WC predicts that tetragonal silver zinc phosphate (AgZnPO4) (I-4) has a second-order elastic constant C44 of 22.00 GPa, a ν_VRH of 0.397, a vL (polycrystal) of 4.923 km s⁻¹, a transverse acoustic velocity vT in polycrystalline form of 2.037 km s⁻¹ and a θD from elastic constants of 284.6 K. rVV10 gives trigonal Li2ReBr6 (P-31m) (remark: not the ground state) a second-order elastic constant C44 of 3.98 GPa, a maximum local spin moment of 2.116 Bohr magnetons and a ν_VRH of 0.290. MEAM (force field) gives rhombohedral Pt3Cu2 (R-3m) a second-order elastic constant C44 of 44.39 GPa, a ν_VRH of 0.379, a vL (polycrystal) of 4.111 km s⁻¹, a transverse acoustic velocity vT in polycrystalline form of 1.815 km s⁻¹ and a θD from elastic constants of 252.6 K. PET-OMAD-S+D3(BJ) (machine-learned potential) gives rhombohedral InGa2B2P5 (R3m) a second-order elastic constant C44 of 49.60 GPa, a ν_VRH of 0.271, a Vickers hardness HV from an empirical formula of 7.937 GPa, a vL (polycrystal) of 6.285 km s⁻¹, a transverse acoustic velocity vT in polycrystalline form of 3.523 km s⁻¹ and a θD from elastic constants of 455.0 K. PET-OMAD-S+D3(BJ) (machine-learned potential) predicts that wurtzite cadmium selenide has a second-order elastic constant C44 of 11.34 GPa, a ν_VRH of 0.393, a vL (polycrystal) of 3.544 km s⁻¹, a transverse acoustic velocity vT in polycrystalline form of 1.490 km s⁻¹ and a θD from elastic constants of 166.7 K. Measurements on it find a C44 of 13.2 GPa, a Poisson's ratio of 0.37, a longitudinal speed of sound of 3.68 km/s (polycrystal, 295 K, ultrasonic pulse-echo), a transverse speed of sound of 1540 m/s, or 1.54 km/s (hexagonal, class 6mm, piezoelectrically stiffened shear mode v4D) and a Debye temperature of 181 K. PET-OMat-S (machine-learned potential) predicts that tetragonal Mn2Al (I4/mmm) has a second-order elastic constant C44 of 173.7 GPa, a ν_VRH of 0.237, a vL (polycrystal) of 7.569 km s⁻¹, a transverse acoustic velocity vT in polycrystalline form of 4.446 km s⁻¹ and a θD from elastic constants of 650.1 K. SevenNet-l3i5 (machine-learned potential) gives tetragonal ScZrTaO6 (P42nm) a second-order elastic constant C44 of 83.26 GPa, a ν_VRH of 0.306, a vL (polycrystal) of 7.184 km s⁻¹, a transverse acoustic velocity vT in polycrystalline form of 3.796 km s⁻¹ and a θD from elastic constants of 543.9 K. PET-OMat-S (machine-learned potential) gives rhombohedral RhBiS2 (R-3m) a second-order elastic constant C44 of 3.43 GPa and a ν_VRH of 0.400.